formula; symmetry; system; functional; remark; result; observed
L10 VIr; P4/mmm; -; r2SCAN meta-GGA; -; "unit-cell parameter a 2.740 Å; unit cell dimension c 3.636 Å; ρ 14.79 g cm⁻³; average nearest-neighbor distance 2.657 Å"; a = 2.77, c = 3.651 Å (diffraction)
barium strontium niobium oxide Ba3SrNb2O9; #164; -1.2% biaxial strain in the (0001) plane; r2SCAN meta-GGA; -; "unit-cell parameter a 5.886 Å; unit cell dimension c 7.757 Å; ρ 5.918 g cm⁻³; average nearest-neighbor distance 2.167 Å; d_min(Nb–first shell) 1.891 Å; longest Nb–X distance (X = first-shell neighbor) 1.891 Å"; -
Cs4BeAs2; R-3m; -; r2SCAN meta-GGA; -; "unit-cell parameter a 6.212 Å; unit cell dimension c 27.31 Å; ρ 3.768 g cm⁻³; average nearest-neighbor distance 2.986 Å"; -
Nb-Cr-Co compound NbCrCo; #74; at 12 GPa; r2SCAN meta-GGA; -; "unit-cell parameter a 4.598 Å; b 4.843 Å; unit cell dimension c 6.717 Å; ρ 9.053 g cm⁻³; average nearest-neighbor distance 2.464 Å; d_min(Cr–first shell) 2.299 Å"; -
Mg-Ti compound MgTi5; #187; at 15 GPa; r2SCAN meta-GGA; -; "unit-cell parameter a 2.833 Å; unit cell dimension c 13.74 Å; ρ 4.583 g cm⁻³; average nearest-neighbor distance 2.751 Å; d_min(Mg–first shell) 2.833 Å; longest Mg–X distance (X = first-shell neighbor) 2.940 Å"; -
Ag-Pt compound Ag5Pt; #47; -; r2SCAN meta-GGA; doubtful: the k-mesh, or the interpolation on it, may be too coarse; "unit-cell parameter a 2.865 Å; b 4.085 Å; unit cell dimension c 8.632 Å"; -
In4SiGeS2Te4; #38; at 1.5 GPa; DFT (PBEsol); -; "unit-cell parameter a 5.856 Å; b 5.844 Å; unit cell dimension c 17.42 Å; ρ 6.321 g cm⁻³; average nearest-neighbor distance 2.737 Å; d_min(Si–first shell) 2.335 Å"; -
cadmium mercury zinc selenide Cd2Hg2ZnSe5; #8; -; r2SCAN meta-GGA; -; "unit-cell parameter a 14.19 Å; b 4.272 Å; unit cell dimension c 10.50 Å; ρ 6.498 g cm⁻³; average nearest-neighbor distance 2.580 Å; β (conventional cell) 119.2 degrees"; -
Zr-W-Pt compound Zr6WPt; #139; at 4.5 GPa; r2SCAN meta-GGA; -; "unit-cell parameter a 4.667 Å; unit cell dimension c 14.70 Å; ρ 9.611 g cm⁻³; average nearest-neighbor distance 2.898 Å; d_min(Pt–first shell) 2.853 Å; longest Pt–X distance (X = first-shell neighbor) 2.853 Å"; -
Cu2ZnSnSe3Te; #8; -2.4% biaxial strain in the (001) plane; r2SCAN meta-GGA; -; "unit-cell parameter a 8.035 Å; b 7.974 Å; unit cell dimension c 7.195 Å; ρ 5.859 g cm⁻³; average nearest-neighbor distance 2.449 Å; d_min(Zn–first shell) 2.461 Å"; -
Cu2CdSnTe4; I-42m; -; r2SCAN meta-GGA; -; "unit-cell parameter a 6.253 Å; unit cell dimension c 12.37 Å; ρ 5.962 g cm⁻³; average nearest-neighbor distance 2.644 Å; d_min(Cu–first shell) 2.585 Å; longest Cu–X distance (X = first-shell neighbor) 2.585 Å"; a = 6.2 Å, density 6.127 g/cm³ (stannite, 300 K, X-ray)
In3P2Sb; I-4m2; -; r2SCAN meta-GGA; -; "unit-cell parameter a 4.331 Å; unit cell dimension c 18.34 Å; ρ 5.100 g cm⁻³; average nearest-neighbor distance 2.621 Å; d_min(In–first shell) 2.588 Å; longest In–X distance (X = first-shell neighbor) 2.778 Å"; -
In4N2PSb; #8; -; r2SCAN meta-GGA; -; "unit-cell parameter a 13.57 Å; b 3.817 Å; unit cell dimension c 6.940 Å; ρ 5.982 g cm⁻³; average nearest-neighbor distance 2.301 Å; β (conventional cell) 98.58 degrees"; -
Pd-Au-Zn compound PdAu2Zn2; #166; at 4.5 GPa; r2SCAN meta-GGA; -; "unit-cell parameter a 4.280 Å; unit cell dimension c 14.18 Å; ρ 13.97 g cm⁻³; average nearest-neighbor distance 2.603 Å; d_min(Au–first shell) 2.594 Å; longest Au–X distance (X = first-shell neighbor) 3.237 Å"; -
Mg2SnPbS2Se2; #8; -2% uniaxial strain along [001]; r2SCAN meta-GGA; -; "unit-cell parameter a 13.99 Å; b 3.976 Å; unit cell dimension c 6.655 Å; ρ 5.392 g cm⁻³; average nearest-neighbor distance 2.661 Å; d_min(Pb–first shell) 2.919 Å"; -
Zr-Cd-Ga compound Zr4CdGa; #97; -; r2SCAN meta-GGA; -; "unit-cell parameter a 6.942 Å; unit cell dimension c 5.333 Å; ρ 7.068 g cm⁻³; average nearest-neighbor distance 2.849 Å; d_min(Ga–first shell) 2.666 Å; longest Ga–X distance (X = first-shell neighbor) 2.962 Å"; -
zirconium tin sulfide ZrSnS4; #10; -; r2SCAN+D3(BJ); -; "unit-cell parameter a 5.903 Å; b 3.654 Å; unit cell dimension c 6.415 Å; ρ 4.061 g cm⁻³; average nearest-neighbor distance 2.554 Å; mean bond length at the Zr site for 6-fold coordination 2.577 Å"; -
Ba-Au-Sn compound BaAuSn; #194; -; r2SCAN meta-GGA; -; "unit-cell parameter a 4.704 Å; unit cell dimension c 10.08 Å; ρ 7.787 g cm⁻³; average nearest-neighbor distance 3.046 Å"; -
YNiB2; Amm2; at 2 GPa; r2SCAN meta-GGA; -; "unit-cell parameter a 3.799 Å; b 4.776 Å; unit cell dimension c 5.920 Å; ρ 5.231 g cm⁻³; average nearest-neighbor distance 1.960 Å; d_min(Y–first shell) 2.707 Å"; -
niobium arsenide NbAs; #109; -; r2SCAN meta-GGA; -; "unit-cell parameter a 3.456 Å; unit cell dimension c 11.78 Å; ρ 7.919 g cm⁻³; average nearest-neighbor distance 2.625 Å; d_min(As–first shell) 2.625 Å; longest As–X distance (X = first-shell neighbor) 2.629 Å"; a = 3.449, c = 11.665 Å, density 7.93 g/cm³ (tetragonal)
manganese tin germanide Mn3SnGe2; #191; -; r2SCAN meta-GGA; -; "unit-cell parameter a 5.281 Å; unit cell dimension c 4.016 Å; ρ 7.340 g cm⁻³; average nearest-neighbor distance 2.541 Å"; -
2H-TaS2; -; +1.5% uniaxial strain along [1-100]; r2SCAN+D3(BJ); -; "unit-cell parameter a 3.353 Å; unit cell dimension c 12.09 Å; ρ 6.984 g cm⁻³; average nearest-neighbor distance 2.466 Å; d_min(S–first shell) 2.466 Å; longest S–X distance (X = first-shell neighbor) 2.480 Å"; "unstrained TaS2 (P63/mmc): a = 3.315 Å (powder X-ray diffraction); unstrained TaS2 (hexagonal, P63/mmc): density 6.86 g/cm³"
GeSi5; #10; -; r2SCAN meta-GGA; -; "unit-cell parameter a 5.465 Å; b 3.875 Å; unit cell dimension c 11.62 Å; ρ 2.875 g cm⁻³; average nearest-neighbor distance 2.360 Å; β (conventional cell) 90.01 degrees"; -
titanium niobium molybdenum carbide Ti6NbMoC4; #160; -; DFT (PBEsol); -; "unit-cell parameter a 6.031 Å; unit cell dimension c 14.67 Å; ρ 5.648 g cm⁻³; average nearest-neighbor distance 2.087 Å"; -
Hf2ZrSe2Te4; #156; -1.6% uniaxial strain along [11-20]; r2SCAN+D3(BJ); -; "unit-cell parameter a 3.900 Å; unit cell dimension c 19.83 Å; ρ 7.167 g cm⁻³; average nearest-neighbor distance 2.785 Å; d_min(Te–first shell) 2.860 Å; longest Te–X distance (X = first-shell neighbor) 2.918 Å"; -
Hf-Zr-Ru compound HfZr2Ru3; #123; -; r2SCAN meta-GGA; -; "unit-cell parameter a 3.250 Å; unit cell dimension c 9.752 Å; ρ 10.71 g cm⁻³; average nearest-neighbor distance 2.811 Å; d_min(Hf–first shell) 2.803 Å; longest Hf–X distance (X = first-shell neighbor) 2.803 Å"; -
YScO4; Cm; -; r2SCAN meta-GGA; -; "unit-cell parameter a 6.687 Å; b 3.558 Å; unit cell dimension c 5.945 Å; ρ 4.672 g cm⁻³; average nearest-neighbor distance 1.920 Å; β (conventional cell) 96.06 degrees"; -
ordered MgS0.6Se0.4; #8; +1.2% biaxial strain in the (001) plane; r2SCAN meta-GGA; -; "unit-cell parameter a 13.72 Å; b 4.133 Å; unit cell dimension c 9.982 Å; ρ 2.569 g cm⁻³; average nearest-neighbor distance 2.483 Å; d_min(Mg–first shell) 2.460 Å"; -
La2Ir2Ni; C2/m; -; r2SCAN meta-GGA; -; "unit-cell parameter a 9.651 Å; b 5.675 Å; unit cell dimension c 4.278 Å; ρ 11.40 g cm⁻³; average nearest-neighbor distance 2.714 Å; mean bond length at the Ni site for 4-fold coordination 2.541 Å"; -
Pb2Ge2STe3; R3m; +3.6% biaxial strain in the (0001) plane; HSE06 hybrid DFT; -; "unit-cell parameter a 4.435 Å; unit cell dimension c 42.57 Å; ρ 6.696 g cm⁻³; average nearest-neighbor distance 2.953 Å; d_min(S–first shell) 2.869 Å; longest S–X distance (X = first-shell neighbor) 3.086 Å"; -
SrRuTeO6; #149; at 10 GPa; HSE06 hybrid DFT; -; "unit-cell parameter a 5.153 Å; unit cell dimension c 5.047 Å; ρ 5.898 g cm⁻³; average nearest-neighbor distance 1.974 Å; d_min(Sr–first shell) 2.439 Å; longest Sr–X distance (X = first-shell neighbor) 2.439 Å"; -
calcium silver phosphide CaAg4P2; #65; at 2.5 GPa; r2SCAN meta-GGA; -; "unit-cell parameter a 4.100 Å; b 14.96 Å; unit cell dimension c 4.082 Å; ρ 7.077 g cm⁻³; average nearest-neighbor distance 2.557 Å; d_min(Ag–first shell) 2.591 Å"; -